Computed values

Bi₄Se₃Te₃ (R3m, no. 160) by BEEF-vdW => computed minimum direct energy gap 0.447 eV
TlPd₅Sb (P4/mmm, no. 123) by PET-OMAD-S (machine-learned potential) => C44 64.26 GPa, Voigt-Reuss-Hill Poisson ratio ν_VRH 0.358, polycrystalline P-wave velocity 4.199 km/s, vt (polycrystal) 1.974 km/s, ΘD (elastic) 256.2 K
COSe (R3m, no. 160), +3% biaxial strain parallel to (101̄0) by rVV10 => me* 1.33 m_0
cadmium zirconate (CdZrO₃) (Pnma, no. 62), at 5 gigapascals by DD-RSH-CAM => computed energy band gap 5.10 eV
C6H14N2 (P21/c), +0.75% biaxial strain in the (001) plane by r2SCAN+D3(BJ)-ATM => cell volume per atom 7.7 A^3/atom; vs measured: unstrained C6H14N2 (P21/c): volume = 8.18 Å³/atom (220 K, diffraction)
In₈CuPdNi₂ (P422, no. 89) by PET-OMat-S (machine-learned potential) => lowest optical-branch frequency at the BZ center (negative for an imaginary mode) 45.50 1/cm
MoCo2Ti (P4/mmm), at 10 GPa by r2SCAN-L (remark: doubtful: it includes the strain energy of another functional's geometry) => enthalpy relative to the I4/mmm phase 8.08 meV atom⁻¹
InFeHf₂ (P4/mmm, no. 123) by AM05 => net magnetization 0.17 Bohr magnetons per atom
SnGe12Si (R3m) by PET-OMAD-S (machine-learned potential) => bulk modulus 61 GPa
L10 platinum manganese by DFT-r2SCAN => density 14.02 g cm⁻³, nearest-neighbor distance averaged over all atoms 2.719 angstrom, lattice parameter a 2.845 angstrom, cell length c 3.659 angstrom, avg. NN distance at the Pt site (12 neighbors) 2.761 angstrom; vs measured: a = 2.726, c = 3.712 Å (diffraction)
Ir₅ZrHf₄ (P4/mmm, no. 123) by DFT-r2SCAN => DOS near EF (about ±0.2 eV) 0.653 states/eV per atom
Ni₃Pd₂CoGeSi₅ (Pmm2, no. 25) by MACE-MPA-0 (machine-learned potential) => lowest optical-branch frequency at the BZ center (negative for an imaginary mode) 62.08 1/cm
VNbCaO₆ (Cm, no. 8), sheared by +4.5% between the [010] and [100] axes by DFT-PBEsol (remark: doubtful) => me* 2.47 m_0
Bi₂MgO₆ (P3̄1m, no. 162) by vdW-DF2 => bulk modulus 89 GPa
Sn₃Pb₄S₇ (Imm2, no. 44), [100] axis strained by -4.5%, remaining dimensions unchanged by DFT-HSE06 => strain energy 15.67 meV atom⁻¹, axial stress under uniaxial loading (tensile positive) -4.518 GPa
PdNi₂Zr₅ (P4̄m2, no. 115) by SevenNet-0 (machine-learned potential) => cell volume per atom 18.4 A^3/atom
Hg3Mn3Se2Te4 (P3m1) by PBEsol+DMFT => maximum dynamically screened moment of a d shell in the paramagnetic state 4.785 μB, maximum instantaneous local moment of a d shell 4.807 μB
Ni₃Te₄ (R3̄m, no. 166), at 20 gigapascals by optB88-vdW => DOS near EF (about ±0.2 eV) 0.609 states/eV per atom
NiAs-type AlP (P63/mmc), -2.25% biaxial strain in the (11-20) plane by DFT-HSE06 => cell volume per atom 15.4 A^3/atom
WTiV2O8 (Cm) by PET-OMat-S (machine-learned potential) => cell volume per atom 12.8 A^3/atom
Si₂GeO₆ (C222, no. 21) by DFT-r2SCAN => me* 0.54 m_0
GaIn₂Te₂S (P4mm, no. 99), at 2 gigapascals by rev-vdW-DF2 => DOS near EF (about ±0.2 eV) 0.376 states/eV per atom
Mn2Ni2Al7 (C2/m) by DFT-r2SCAN (remark: doubtful: the cells may be in different spin or electronic states, so their differences needn't come from the stated change) => DOS near EF (about ±0.4 eV) 0.379 states/eV per atom
Rb2TaNbO6 (Imm2), +3.38% shear strain between [010] and [100] by TASK (remark: doubtful) => hole conductivity effective mass (directional harmonic mean) 1.696 m_0
AuIrTi₄ (P4/mmm, no. 123) by SevenNet-0 (machine-learned potential) => formation energy from the elements -0.59 eV/atom
PdCuSn4 (P4/mmm), -0.75% uniaxial strain along [001] by r2SCAN+SOC => cell volume per atom 22.3 A^3/atom
Ga₃Zn₃Hf (R3̄m, no. 166), -1% biaxial strain parallel to (0001) by DFT-r2SCAN => cell volume per atom 17.4 A^3/atom
RhSbS (Pmn2₁, no. 31), +0.75% uniaxial deformation along [100] by DFT-HSE06 => computed minimum direct energy gap 1.583 eV
bismuth sesquioxide (Bi₂O₃) (P4̄2₁c, no. 114) by DFT-PBEsol => isotropic shear modulus μ (Hill approximation) 29.52 GPa, isotropic Young's modulus in the Voigt–Reuss–Hill (VRH) scheme 66.10 GPa, C11 55.23 GPa, C12 12.87 GPa, C13 10.73 GPa; vs measured: Bi2O3 (β (tetragonal)): Young's modulus = 90 GPa (490 nm film on fused quartz, (021) oriented, nanoindentation)
PdNb (P4/nmm, no. 129) by DFT-PBEsol => DOS near EF (about ±0.2 eV) 0.784 states/eV per atom, average vF 3.665 10⁵ m/s
Al₃Se₂ (R3̄m, no. 166) by MS1 => cell volume per atom 19.7 A^3/atom
MoWO₆, nanosheet by DFT-PBEsol (remark: doubtful) => ionization potential 8.82 eV